Simulation summary

Q: What does DFT (PBEsol) give for Mo2Co [Fm-3m] (at 2.5 GPa) (remark: not the ground state; doubtful)?
A: The net magnetic moment is 0.00 μB per atom.

Task: estimate the PBE+D3(BJ) result for CuInI4 [R-3m] (-1.5% biaxial strain in the (0001) plane).
Answer: lattice constant a 4.025 Å, lattice constant c 79.62 Å, density 6.118 g/cm³, mean distance to the nearest neighbour 2.918 Å, shortest distance from In to its first shell of neighbours 3.047 Å and longest distance from In to its first shell of neighbours 3.052 Å

Q: What does PBE+U+D3(BJ) give for AgCu3O2 [R-3m]?
A: The lowest optical phonon at the zone centre (negative if imaginary) is 61.63 cm⁻¹.

Q: What does DFT (PBEsol) give for SiGe [P63mc]?
A: The volume is 21.4 Å³ per atom.

Task: estimate the PET-OMAD-S (machine-learned potential) result for In4GaBSb6 [Cm].
Answer: lowest optical phonon at the zone centre (negative if imaginary) 31.43 cm⁻¹

Q: What does DFT (PBEsol) give for CdHgZn2Se4 [P3m1] (on the lattice of CdHgZn2S4)?
A: The hole mass (harmonic mean over directions) is 0.160 m_e.

Task: estimate the DFT (PBE) result for LaYLu2O6 [Pm] (-1% [100] uniaxial strain).
Answer: hole mass (harmonic mean over directions) 1.141 m_e, energy relative to the unstrained cell 0.586 meV/atom and uniaxial stress, positive in tension -1.164 GPa

Task: estimate the DFT (PBEsol) result for Au3CuSn2 [Immm] (remark: doubtful: it relaxed to a cell whose proportions differ from the given one's by over 8%).
Answer: volume 18.8 Å³ per atom

Q: What does r²SCAN+D4 give for GaAlSb2 [R3m]?
A: The volume is 28.8 Å³ per atom.

Task: estimate the DFT (PBE) result for Li6NCl3 [I4/m].
Answer: density 1.703 g/cm³, mean distance to the nearest neighbour 2.086 Å, lattice constant a 6.111 Å, lattice constant c 8.459 Å and mean distance from the Cl site to its first shell of neighbours 2.568 Å

Task: estimate the PET-OMat-S (machine-learned potential) result for cubic Sr2NiWO6 [Fm-3m].
Answer: volume 12.8 Å³ per atom
Experimentally, Sr2NiWO6 (I4/m) has a volume of 12.22 Å³/atom (diffraction).

Q: What does DFT (PBE) give for HfZr3O8 [I-42m] ((110) in-plane biaxial strain of +0.8%)?
A: The energy relative to the unstrained cell is 0.885 meV/atom and the mean in-plane stress, positive in tension is 1.681 GPa.

Task: estimate the DFT-LDA result for cubic perovskite BaSnO3.
Answer: shear modulus (Hill average) 102.9 GPa, Young's modulus (Hill average) 255.8 GPa, elastic constant C11 310.9 GPa, elastic constant C12 92.79 GPa and elastic constant C44 99.04 GPa
Experimentally, BaSnO3 (Pm-3m) has a shear modulus of 99.9 GPa (cubic, ceramic, 298 K, about 95% dense) and a Young's modulus of 244 GPa (ceramic, 298 K, 95% dense).

Task: estimate the rigid-ion Morse (force field) result for CoAl2O4 spinel (+3.6% biaxial (001) strain at constant perpendicular cell length) (remark: without LO-TO splitting).
Answer: highest zone-center phonon frequency 863 cm⁻¹
As measured, unstrained CoAl2O4 (Fd-3m) has a highest zone-centre phonon of 755 cm⁻¹ (single crystal, Raman).

Task: estimate the DFT (PBEsol) result for RuCo3GeSi3 [R3] ((0001) in-plane biaxial strain of -1.5%) (remark: doubtful).
Answer: strain normal to the (0001) plane 1.279 %

Q: What does r²SCAN+rVV10 give for CoMo [Pm-3m] (remark: not the ground state)?
A: The net magnetic moment is 1.27 μB per atom.

Q: What does r2SCAN meta-GGA give for a 2D sheet of GeSnS2Se2 (+2.4% equibiaxial in-plane strain)?
A: The electron affinity is 5.77 eV.

Q: What does DFT (PBEsol) give for tetragonal BaTiO3 (at 2 GPa)?
A: The change in volume is -1.484 %.

Q: What does DFT (PBEsol) give for In3GaAl2As6 [P3m1]?
A: The volume is 25.5 Å³ per atom.

Q: What does DFT (PBE) give for full-Heusler MnRh2Ge?
A: The density of states within about 0.2 eV of the Fermi level is 0.504 states/eV per atom, the mean Fermi velocity is 3.880 10⁵ m/s, the spin polarisation near the Fermi level is 16.11 % and the largest spin moment on one atom is 3.665 μB.

Task: estimate the DFT (PBE) result for AgCuCl2 [P3m1] ((0001) in-plane biaxial strain of +1.2%) (remark: without LO-TO splitting).
Answer: highest zone-center phonon frequency 232 cm⁻¹

Task: estimate the DFT-LDA result for VSe2 [P-3m1] (remark: not the ground state; doubtful).
Answer: mean Fermi velocity 3.116 10⁵ m/s

Q: What does DFT (PBE) give for GaAl2PAs2 [P3m1] (under uniaxial strain of +1.5% in the [0001] direction, other dimensions fixed)?
A: The lowest optical phonon at the zone centre (negative if imaginary) is 64.66 cm⁻¹.

Task: estimate the DFT (PBE) result for Sr2HfZrO6 [Pmma].
Answer: mean electron effective mass 0.60 electron masses